First-principles data

[revPBE+D3] γ′-AlNi3 in Pm-3m: spin moment per Ni atom = 0.27 Bohr magnetons; vs measured: ordered moment 0.075 μB (cubic Cu3Au type (L1_2), for Ni, magnetisation)
[r2SCAN0] tetragonal Heusler SnFeRh2: V/N = 15 Å^3/atom